* ordered Sn0.25Si0.75 [P3m1, trigonal], on the lattice of GeSi3: PET-MAD-S 1.6 (machine-learned potential) bulk modulus K 120 GPa
* HfVTiN3 [P3m1]: MACE-MPA-0 (machine-learned potential) bulk modulus K 245 GPa
* β-nickel monoaluminide, on the lattice of IrAl: PBEsol bulk modulus K 93 GPa; vs observed: unstrained NiAl (Pm-3m): bulk modulus 158 GPa
* NaCl-type lanthanum monosulphide: PET-OMAD-S (machine-learned potential) bulk modulus K 102 GPa; vs observed: bulk modulus 89 GPa (powder, synchrotron X-ray diffraction in a diamond anvil cell)
* HgZnS2 [P63mc]: PET-OMAD-S (machine-learned potential) bulk modulus K 65 GPa
* diamond-cubic germanium: PBEsol bulk modulus K 69 GPa; vs observed: bulk modulus 75 GPa (diamond, single crystal, adiabatic)
* intermetallic ScTaPt2Ga2 [Pmc21, orthorhombic]: MACE-MPA-0 (machine-learned potential) bulk modulus K 167 GPa
* MAB phase Mo2AlB2: PET-OMat-S (machine-learned potential) bulk modulus K 249 GPa